Calculated properties

VRh6Al intermetallic in P4/mmm, tetragonal, Cu substituting for Rh (site 2 of 2), site fraction 1/24
functional: r²SCAN
unit cell dimension a: 5.341 Å
c: 3.781 Å
mean dopant–neighbour distance over the 12 closest atoms: 2.666 Å
relative change in mean atomic volume: -0.399 %

strontium platinum gold silicide (Sr2Pt3AuSi4) in P-4m2, tetragonal
functional: r²SCAN
unit cell dimension a: 4.333 Å
c: 9.948 Å

CrPt9Ga2 intermetallic in P4/mmm, tetragonal, Ge substituting for Ga, site fraction 1/8
functional: r²SCAN
unit cell dimension a: 3.916 Å
c: 11.68 Å
mean dopant–neighbour distance over the 12 closest atoms: 2.775 Å
relative change in mean atomic volume: 0.247 %

zirconium zinc antimonide (Zr5ZnSb3) in P63/mcm, hexagonal, Cd substituting for Zn, site fraction 1/4
functional: r²SCAN
unit cell dimension a: 8.661 Å
c: 5.872 Å
mean dopant–neighbour distance over the 8 closest atoms: 2.869 Å
relative change in mean atomic volume: 0.910 %

Hf3Rh4In intermetallic in C2/m, monoclinic
functional: r²SCAN
remark: doubtful: the cells may differ in a second way, such as a distortion that only some of them made, so their differences needn't come from the stated change
unit cell dimension a: 8.036 Å
b lattice parameter: 4.520 Å
c: 8.113 Å

W2Mo2S5Se3 in Cm
functional: rVV10
unit cell dimension a: 26.16 Å
b lattice parameter: 3.266 Å
c: 5.650 Å

lutetium bismuth oxide (LuBiO4) in C2/c, monoclinic
functional: HSE
unit cell dimension a: 7.174 Å
b lattice parameter: 11.01 Å
c: 5.184 Å

TiMnCu4In2 intermetallic in P4/mmm, tetragonal
functional: GGA-PBEsol
unit cell dimension a: 4.365 Å
c: 6.058 Å

La2GeMoO8 in I-4, tetragonal, In substituting for Ge, site fraction 1/5
functional: r²SCAN
unit cell dimension a: 5.312 Å
c: 11.75 Å
mean dopant–neighbour distance over the 4 closest atoms: 2.084 Å
relative change in mean atomic volume: 1.168 %

GaAl3As2Sb2 in P-4m2, tetragonal, Zn substituting for Ga, site fraction 1/4
functional: r²SCAN
unit cell dimension a: 4.165 Å
c: 11.90 Å
mean dopant–neighbour distance over the 4 closest atoms: 2.597 Å
relative change in mean atomic volume: -0.278 %

Mg2PdGa3 intermetallic in P63/mmc, hexagonal
functional: r²SCAN
unit cell dimension a: 5.229 Å
c: 8.497 Å
volumetric mass density: 6.011 g cm⁻³
mean nearest-neighbour (NN) spacing: 2.730 Å
shortest interatomic distance: 2.572 Å

In5Ga3TeSe7 in Pm, As substituting for Se (site 1 of 7), 14.3% As
functional: r2SCAN+D3(BJ)
remark: doubtful: the k-mesh, or the interpolation on it, may be too coarse
unit cell dimension a: 6.996 Å
b lattice parameter: 3.930 Å
c: 16.47 Å
mean dopant–neighbour distance over the 3 closest atoms: 2.612 Å

CaAsN in P21/m, monoclinic
functional: r²SCAN
unit cell dimension a: 5.050 Å
b lattice parameter: 3.945 Å
c: 5.579 Å

Ta3Sn intermetallic in Pm-3n, cubic, Cd substituting for Sn, dopant: Cd, 25%
functional: r²SCAN
unit cell dimension a: 5.292 Å
mean dopant–neighbour distance over the 12 closest atoms: 2.979 Å
relative change in mean atomic volume: -0.178 %

CaYIn6 intermetallic in P4/mmm, tetragonal
functional: r²SCAN
unit cell dimension a: 4.653 Å
c: 9.267 Å

nickel(IV) oxide (NiO2) in P63mc, hexagonal
functional: HSE06+D3
unit cell dimension a: 2.760 Å
c: 9.125 Å
volumetric mass density: 5.001 g cm⁻³
mean nearest-neighbour (NN) spacing: 1.846 Å
mean spacing of neighbouring layers: 4.563 Å

Cs4CdNi3F12 in R-3m
functional: r²SCAN
unit cell dimension a: 6.201 Å
c: 29.95 Å
observed: a = 6.21, c = 30 Å (diffraction)

Cu2Cr3SbSe8 in R-3m, rhombohedral
functional: r²SCAN
unit cell dimension a: 7.419 Å
c: 18.58 Å

zinc selenogallate (ZnGa2Se4) in P-42m, tetragonal, Cd substituting for Zn, dopant: Cd, 25%
functional: HSE
unit cell dimension a: 5.487 Å
c: 5.748 Å
mean dopant–neighbour distance over the 4 closest atoms: 2.626 Å
relative change in mean atomic volume: 1.908 %

HfFePdAl intermetallic in I-4m2, tetragonal, Ni substituting for Al, site fraction 1/8
functional: GGA-PBEsol
unit cell dimension a: 4.350 Å
c: 6.174 Å
mean dopant–neighbour distance over the 8 closest atoms: 2.685 Å
relative change in mean atomic volume: -0.948 %

Al2B3As3Sb2 in C2, monoclinic, Ge substituting for Al (site 2 of 2), site fraction 1/10
functional: r²SCAN
unit cell dimension a: 5.287 Å
b lattice parameter: 27.48 Å
c: 3.725 Å
mean dopant–neighbour distance over the 4 closest atoms: 2.516 Å
relative change in mean atomic volume: 0.153 %

hafnium(IV) silicate (HfSiO4) in I41/amd, tetragonal, C substituting for O, site fraction 1/24
functional: r²SCAN
unit cell dimension a: 6.576 Å
c: 6.007 Å
average nearest-neighbor distance at the doped site: 1.770 Å
relative change in mean atomic volume: 1.317 %

yttrium zinc nitride (YZn3N3) in P63/mmc, hexagonal
functional: r²SCAN
unit cell dimension a: 3.400 Å
c: 17.22 Å

Sc5CNCl7 in P1, triclinic, close dopant pair
functional: r²SCAN
unit cell dimension a: 7.087 Å
b lattice parameter: 9.121 Å
c: 9.512 Å
shortest N–N distance: 2.716 Å